Simulation summary

WZ indium(III) arsenide by PET-OMAD-S (machine-learned potential) => volume 28.3 A^3/atom; vs measured: InAs (F-43m): volume 27.79 Å³/atom (diffraction)
antifluorite disodium oxide by GGA-PBEsol => bulk modulus B 49 GPa; vs measured: bulk modulus 55.6 GPa (synchrotron powder X-ray diffraction in a diamond anvil cell)
zinc blende beryllium telluride by GLLB-SC => m$_{e}$* 0.35 m_e
In (I4/mmm) by GGA-PBEsol => volume 25.6 A^3/atom; vs measured: volume 26.02 Å³/atom (diffraction)